Computed values

YFI2 in P6_3/mmc, (11-20) in-plane biaxial strain of +1.5%
functional: DD-RSH-CAM
computed smallest direct gap: 4.503 eV

Fr2AsCl5 in I4mm, -0.75% biaxial strain in the (001) plane
functional: DFT-PBEsol
lowest optical phonon at the zone centre (negative if imaginary): 29.72 cm⁻¹
mean electronic relative permittivity: 3.023
long-wavelength refractive index (mean over directions): 1.739
birefringence (extraordinary less ordinary index): -0.124

Ag2Cu3 in R-3m
functional: EAM (force field)
shear modulus (Hill average): 32.43 GPa
Young's modulus (Hill average): 88.73 GPa
elastic constant C11: 186.0 GPa
elastic constant C12: 106.3 GPa
elastic constant C13: 76.15 GPa
elastic constant C33: 139.6 GPa

Hf3TiCN3 in Pmm2
functional: DFT-r2SCAN
volume: 11.3 Å³/atom

inverse perovskite Ti3InN
functional: MACE-MPA-0 (machine-learned potential)
remark: without LO-TO splitting
highest zone-center phonon frequency: 367 cm-1

RbMg4P2As in P4/mmm
functional: PET-OMat-S (machine-learned potential)
lowest optical phonon at the zone centre (negative if imaginary): 32.89 cm⁻¹
mean lattice thermal conductivity at 300 K: 2.275 W/(m K)
lattice thermal conductivity across the c axis at 300 K: 3.157 W/(m K)
lattice thermal conductivity along the c axis at 300 K: 0.510 W/(m K)
mean lattice thermal conductivity at 300 K with a single isotope of each element: 2.323 W/(m K)

hexagonal diamond tin, (0001) in-plane biaxial strain of -1.5%
functional: DFT-r2SCAN
lattice constant a: 4.560 Å
lattice constant c: 7.676 Å
density: 5.703 g/cm³
mean distance to the nearest neighbour: 2.813 Å
shortest distance from Sn to its first shell of neighbours: 2.813 Å
longest distance from Sn to its first shell of neighbours: 2.847 Å
experiment: unstrained Sn (A5, I41/amd): density = 7.3 g/cm³ (298 K)

MgHg3S2Te2 in Pm, +1.6% equibiaxial strain in (001), other strain components zero
functional: DFT-PBEsol
lowest optical phonon at the zone centre (negative if imaginary): 18.54 cm⁻¹

YAgSe2 in P2/m, using the YAgS2 cell parameters
functional: DFT (LDA)
computed smallest direct gap: 1.223 eV

CsCl3 in R-3m
functional: DFT-r2SCAN
computed band gap: 2.93 eV

sodium gallate (NaGaO2) in R-3m, (0001) in-plane biaxial strain of +3%
functional: DFT-HSE06
volume: 10.7 Å³/atom
experiment: unstrained NaGaO2 (Pna21): volume = 13.12 Å³/atom (diffraction)

In2AlN3 in P-3m1, -2.4% equibiaxial strain in (0001), other strain components zero
functional: SG4
energy relative to the unstrained cell: 21.96 meV/atom
mean in-plane stress, positive in tension: -13.64 GPa

CsRbNaAlH6 in F-43m, (001) in-plane biaxial strain of +0.5%
functional: DFT-HSE06
computed smallest direct gap: 3.595 eV

Be4IrIn in F-43m
functional: DFT-r2SCAN
remark: without LO-TO splitting
highest zone-center phonon frequency: 682 cm-1

scandium monogermanide (ScGe) in Cmcm
functional: HSEsol
density of states within about 0.2 eV of the Fermi level: 0.379 states/eV per atom
mean Fermi velocity: 5.984 10⁵ m/s

SnGe5N8 in F-43m, (001) in-plane biaxial strain of +0.8%
functional: DFT-PBEsol
energy relative to the unstrained cell: 1.352 meV/atom
mean in-plane stress, positive in tension: 2.546 GPa

Ge4SnSSe4 in R3m, +0.75% uniaxial strain along [1-100]
functional: PET-MAD-S 1.6 (machine-learned potential)
volume: 24.3 Å³/atom

TiNb2Si2C5 in P3m1, using the ZrNb2Si2C5 cell parameters
functional: DFT-r2SCAN
remark: without LO-TO splitting
highest zone-center phonon frequency: 737 cm-1

RbKTl2BrCl3 in Pm
functional: EV93
mean electronic relative permittivity: 2.934
long-wavelength refractive index (mean over directions): 1.713

Cs2Ca2AsSb in P4mm
functional: DFT-HSE06
computed band gap: 2.19 eV

Cd2Zn3S2Te3 in R3m, external pressure of 0.5 GPa
functional: MACE-MPA-0 (machine-learned potential)
volume: 28.3 Å³/atom

BaSr in Cmmm
functional: r2SCAN+D3(BJ)
volume: 58.5 Å³/atom

Sr8RuPt3 in Pm-3m
functional: HISS
density of states within about 0.4 eV of the Fermi level: 0.541 states/eV per atom
shear modulus (Hill average): 12.71 GPa
Young's modulus (Hill average): 33.88 GPa
elastic constant C11: 79.48 GPa
elastic constant C12: 10.85 GPa
elastic constant C44: 5.56 GPa

Sc3Ir3Co3AlIn2 in Imm2
functional: DFT-PBEsol
bulk modulus: 175 GPa